{"compound": "α-CTa2", "system": "P_C defect, 1 out of 9", "method": "rev-vdW-DF2", "density of states within about 0.4 eV of the Fermi level [states/eV per atom]": 0.313}
{"compound": "AsS2Sb2", "space_group": "C2/m", "system": "neutral V_As defect, supercell of 30 atoms", "method": "GGA-PBEsol", "density of states within about 0.4 eV of the Fermi level [states/eV per atom]": 0.144}
{"compound": "Al4Ni3Pt", "space_group": "R3", "system": "Ga_Al defect (next to 6 Al, 6 Ni and 1 Pt), doped with 25% gallium", "method": "r2SCAN meta-GGA", "density of states within about 0.4 eV of the Fermi level [states/eV per atom]": 0.252}
{"compound": "AgCuNi4Te8", "space_group": "F-43m", "method": "GGA-PBE", "density of states within about 0.4 eV of the Fermi level [states/eV per atom]": 0.621}
{"compound": "GeHfSi3Ti", "space_group": "Cm", "method": "GGA-PBEsol", "density of states within about 0.4 eV of the Fermi level [states/eV per atom]": 0.304}
{"compound": "CGe3Si4", "space_group": "Cm", "method": "GFN1-xTB (tight binding)", "density of states within about 0.4 eV of the Fermi level [states/eV per atom]": 0.147, "energy of mixing from SiGe and SiC in the P63mc structure [meV/atom]": 148.1}
{"compound": "WMoPt3Al7", "space_group": "P312", "system": "Ga substituting for Pt (site 2 of 3), 11.1% Ga", "method": "DFT-LDA", "density of states within about 0.4 eV of the Fermi level [states/eV per atom]": 0.481}
{"compound": "C3MoW2", "space_group": "R32", "method": "optB86b-vdW", "density of states within about 0.4 eV of the Fermi level [states/eV per atom]": 0.178, "energy of mixing from WC and MoC in the P-6m2 structure [meV/atom]": -0.603}
{"compound": "A15 V3Si", "space_group": "Pm-3n", "system": "neutral Si vacancy, 32-atom cell", "method": "GGA-PBEsol", "density of states within about 0.4 eV of the Fermi level [states/eV per atom]": 1.250}
{"compound": "C2NbSi", "space_group": "P3m1", "system": "In_Nb defect, 1 out of 9", "method": "GGA-PBE", "density of states within about 0.4 eV of the Fermi level [states/eV per atom]": 0.359}
{"compound": "PdNiZn2", "space_group": "Pmmm", "system": "Au substituting for Pd, 1 in 8", "method": "r2SCAN meta-GGA", "density of states within about 0.4 eV of the Fermi level [states/eV per atom]": 0.307}
{"compound": "MoNb2O8W", "space_group": "Pmmm", "method": "revPBE", "density of states within about 0.4 eV of the Fermi level [states/eV per atom]": 0.467}
{"compound": "BaCoNiO5Sr", "space_group": "Pmmm", "method": "TPSS", "density of states within about 0.4 eV of the Fermi level [states/eV per atom]": 0.639, "spin polarisation near the Fermi level [%]": -77.30, "largest spin moment on one atom [μB]": 2.417}
{"compound": "Co3S4", "space_group": "I41/amd", "system": "neutral Co_S defect, supercell of 28 atoms", "method": "GGA-PBEsol", "density of states within about 0.4 eV of the Fermi level [states/eV per atom]": 0.721, "spin polarisation near the Fermi level [%]": -11.55, "net spin moment of the cell [μB]": 3.737, "largest spin moment on one atom [μB]": 1.791}
{"compound": "ZrCl3", "space_group": "P63/mcm", "system": "under +1.6% of biaxial strain in the (0001) plane", "method": "DFT-LDA", "remark": "doubtful: the k-points may have missed a band edge, or a crossing of bands", "density of states within about 0.4 eV of the Fermi level [states/eV per atom]": 0.584}
{"compound": "Ag4La3Sn4", "space_group": "C2/m", "system": "Ba_La defect (6-fold site), 1 out of 9", "method": "r2SCAN meta-GGA", "density of states within about 0.4 eV of the Fermi level [states/eV per atom]": 0.287}
{"compound": "zinc blende Sn0.5Ge0.5", "method": "PW91", "density of states within about 0.4 eV of the Fermi level [states/eV per atom]": 0.050}
{"compound": "body-centered cubic K", "system": "Sr_K defect, 1 out of 32", "method": "rSCAN", "density of states within about 0.4 eV of the Fermi level [states/eV per atom]": 0.776}
{"compound": "Ga2LiPd", "space_group": "Fm-3m", "method": "GGA-PBEsol", "density of states within about 0.4 eV of the Fermi level [states/eV per atom]": 0.235}
{"compound": "AsSb", "space_group": "R3m", "method": "LAK", "density of states within about 0.4 eV of the Fermi level [states/eV per atom]": 0.127}
{"compound": "Ta2NbN3", "space_group": "Cm", "system": "C substituting for N (next to 1 Nb and 5 Ta), 16.7% C", "method": "SCAN", "remark": "doubtful", "density of states within about 0.4 eV of the Fermi level [states/eV per atom]": 0.268}
{"compound": "LiCa2Mg", "space_group": "Fm-3m", "system": "Ag substituting for Li, 1 in 8", "method": "GGA-PBE", "density of states within about 0.4 eV of the Fermi level [states/eV per atom]": 0.903}
{"compound": "GePbSn2", "space_group": "P3m1", "method": "GGA-PBEsol", "density of states within about 0.4 eV of the Fermi level [states/eV per atom]": 0.206}
{"compound": "CN3Ti4", "space_group": "Pm-3m", "system": "neutral V_Ti defect (next to 2 C and 4 N), supercell of 32 atoms", "method": "DFT-LDA", "density of states within about 0.4 eV of the Fermi level [states/eV per atom]": 0.311}
{"compound": "SiMoN2", "space_group": "P3m1", "system": "neutral Mo vacancy, 36-atom cell", "method": "GGA-PBE", "density of states within about 0.4 eV of the Fermi level [states/eV per atom]": 0.232}
{"compound": "CoAl6", "space_group": "I4/mmm", "system": "Au substituting for Co, 1 in 5", "method": "GGA-PBEsol", "density of states within about 0.4 eV of the Fermi level [states/eV per atom]": 0.433}
{"compound": "NiPtSi2Ti2", "space_group": "Pmn21", "system": "Ag_Pt defect, 1 out of 4", "method": "GGA-PBEsol", "density of states within about 0.4 eV of the Fermi level [states/eV per atom]": 0.531}
{"compound": "ordered Ta0.5Nb0.5C", "space_group": "P-6m2", "system": "O_C defect (next to 3 Nb and 2 Ta), doped with 12.5% oxygen", "method": "optB88-vdW", "density of states within about 0.4 eV of the Fermi level [states/eV per atom]": 0.470}
{"compound": "bcc Co", "method": "DFT-LDA", "density of states within about 0.4 eV of the Fermi level [states/eV per atom]": 1.492, "spin polarisation near the Fermi level [%]": -80.40, "largest spin moment on one atom [μB]": 1.787, "measured": "Co (Im-3m): ordered moment = 1.7 μB (film, for Co)"}
{"compound": "Fe", "space_group": "R-3m", "system": "Co_Fe defect, biaxial ε_∥ = +4.5% on (111), 11.1% Co", "method": "GGA-PBEsol", "density of states within about 0.4 eV of the Fermi level [states/eV per atom]": 0.830, "spin polarisation near the Fermi level [%]": 11.07, "net spin moment of the cell [μB]": 20.7, "largest spin moment on one atom [μB]": 2.415}
{"compound": "bcc Sn", "space_group": "Im-3m", "method": "r2SCAN meta-GGA", "remark": "doubtful", "density of states within about 0.4 eV of the Fermi level [states/eV per atom]": 0.513}
{"compound": "AgAl2Ga4Hf4Zn", "space_group": "P-1", "method": "revTPSS", "density of states within about 0.4 eV of the Fermi level [states/eV per atom]": 0.511}